Simulation summary

formula & symmetry & system & theory & remark & result & experiment \\
\hline
ordered MoS0.25Te1.75 & P3m1, no. 156 & substitutional Sb on the Mo site (site 2 of 4), 1 in 12 & PET-OMat-S (machine-learned potential) & doubtful: it includes the strain energy of another functional's geometry & substitution energy E_sub 2.73 eV & - \\
Zn2PBr & R3m & - & BLYP+D3 & - & formation energy from the elements -0.53 eV per atom & - \\
alpha-germanium selenide & - & - & rev-vdW-DF2 & - & cell volume per atom 23.6 A^3/atom & volume = 22.91 Å³/atom (diffraction) \\
ordered InAs0.5Sb0.5(0 1 0) surface & Cm, no. 8 & 5.7 Å film & PBEsol & - & electronic density of states near the Fermi level (within about 0.2 eV) 0.313 states/eV per atom & - \\
titanium monoboride (TiB) & Pnma, no. 62 & (0 1 0)-oriented surface, 6.1 Å film & PBE & - & electronic density of states near the Fermi level (within about 0.2 eV) 0.672 states/eV per atom & - \\
InGaAl2P4(11-20) surface & R3m, no. 160 & 9.8 Å film & PBEsol & - & surface formation energy 0.84 J m⁻² & - \\
AlGa3N2As2 & Fmm2, no. 42 & - & WC & doubtful: it includes the strain energy of another functional's geometry & enthalpy of mixing ΔH_mix from the P-4m2 end members Ga2NAs and Al2NAs -4.311 meV/atom & - \\
marcasite-type RuSb2 & Pnnm & (010) surface, 13.3 Å film & PBEsol & - & surface formation energy 1.34 J m⁻² & - \\
TlBiSeTe & R3m & - & SevenNet-l3i5 (machine-learned potential) & - & lowest zone-center optical phonon frequency (negative if imaginary) 35.53 cm⁻¹ & - \\
silica (SiO2) & C2, no. 5 & substitutional N on the O site (site 5 of 5), 12.5% N & PBEsol & - & total spin moment ms of the cell 1 μ_B; largest single-site spin moment (m_max) 0.505 μ_B & - \\
indium phosphide (InP) & - & (110)-cut slab, about 8 Å thick, with Sb for the outermost P & RPBE+D3 & - & IP 4.14 eV & - \\
layered LiCoO2 & R-3m & - & PBEsol & doubtful & calculated band gap 1.09 eV & - \\
ditantalum silicide (Ta2Si) & I4/mcm, no. 140 & substitutional As on the Si site, 1 in 8 & LDA & - & electronic density of states near the Fermi level (within about 0.4 eV) 0.614 states/eV per atom & - \\
In2Te3 & R-3m & - & PBEsol+D3(BJ) & - & calculated band gap 0.00 eV & In2Te3 (α, F-43m): band gap = 1.12 eV (thermal gap, Hall effect) \\
Li4GeSiS6 & Cm, no. 8 & - & PBE & - & calculated largest Eg near the Fermi energy 2.282 eV; calculated energy gap between occupied and unoccupied states 2.282 eV & - \\
high-temperature clinoenstatite (magnesium metasilicate) & - & (0 0 1)-oriented surface, 7.4 Å film & r2SCAN+rVV10 & - & E_vac − E_CBM 2.42 eV & - \\
Al2CS & Cm, no. 8 & under -1.6% of biaxial strain in the (11-20) plane (on the ordered crystal's own axes) & PBEsol & - & calculated largest Eg near the Fermi energy 1.489 eV; calculated energy gap between occupied and unoccupied states 1.489 eV & - \\
indium monotelluride (InTe) & P6_3/mmc, no. 194 & - & PBE+D3(BJ) & - & unit cell dimension a 4.315 Å; c 17.58 Å; density 5.681 g/cm^3; average nearest-neighbor distance 2.824 Å; average interlayer spacing 8.789 Å & InTe (I4/mcm): density = 6.29 g/cm³ (298 K) \\
Mg5ZnO6 & C2/m, no. 12 & substitutional Cu on the Mg site (site 2 of 3), 10% Cu & HSE06 & - & calculated energy gap between occupied and unoccupied states 2.958 eV; total spin moment ms of the cell 1 μ_B; largest single-site spin moment (m_max) 0.727 μ_B & - \\
ordered Ta0.25Nb0.75(1 1 0) surface & Fm-3m, no. 225 & 7.0 Å film & PBE & - & electronic density of states near the Fermi level (within about 0.2 eV) 1.396 states/eV per atom & - \\
Zr2CSe & R-3m, no. 166 & substitutional W on the Zr site, 1 in 14 & PBEsol & - & unit cell dimension a 3.439 Å; c 18.66 Å; doped-site bond distance d_avg, averaged over the 3 nearest neighbours 2.132 Å; ΔV_atom/V_atom -1.188 % & - \\
Al4P3As & R3m & neutral P vacancy (site 1 of 3), 32-atom cell & PBE & doubtful: the moment doesn't fit the electron count, so bands are partly filled on this k-mesh & total spin moment ms of the cell 0.556 μ_B; largest single-site spin moment (m_max) 0.033 μ_B & - \\
CoAl2 & P-3m1, no. 164 & - & r2SCAN+rVV10 & - & electronic density of states near the Fermi level (within about 0.4 eV) 0.482 states/eV per atom; spin polarization P close to the Fermi level -28.18 %; largest single-site spin moment (m_max) 1.026 μ_B & - \\
IrInBi & F-43m, no. 216 & substitutional Sb on the Bi site, 1 in 8 & vdW-DF-C09 & - & electronic density of states near the Fermi level (within about 0.4 eV) 0.469 states/eV per atom & - \\
ordered Hf0.75Zr0.25S2 & P1, no. 1 & - & PBEsol & doubtful & average electronic part of the relative permittivity 12.42; polarization-averaged long-wavelength refractive index 3.524 & - \\
HfTi2N3 & I4/mmm, no. 139 & neutral native N interstitial, 30-atom cell & PBE & - & electronic density of states near the Fermi level (within about 0.4 eV) 0.334 states/eV per atom & - \\
NiCoPd6 & P4/mmm & - & PBEsol & - & magnetic moment 0.54 Bohr magnetons per atom & - \\
ordered SnSe0.25S1.75 & - & two-dimensional crystal & LDA & - & formation energy from the elements -0.45 eV per atom & - \\
Mg4SnGeSi2N8 & P1 & - & PBEsol & - & average electronic part of the relative permittivity 4.966; polarization-averaged long-wavelength refractive index 2.228 & - \\
GaAl2 & - & (001)-cut slab, about 9 Å thick ({111} on the underlying cubic axes), with Cd for the outermost Al & PBE & - & average nearest-neighbor distance 2.861 Å; geometric thickness (center to center of the outermost atoms) 8.505 Å; dNN between a substituted site and the rest of the film 2.914 Å & - \\
ordered GeS0.25Te0.75 & Pm, no. 6 & - & r2SCAN+rVV10 & - & formation energy from the elements -0.07 eV per atom & - \\
ordered BiSb0.75As0.25 & R3m, no. 160 & - & PET-OMAD-S (machine-learned potential) & - & cell volume per atom 31.3 A^3/atom & - \\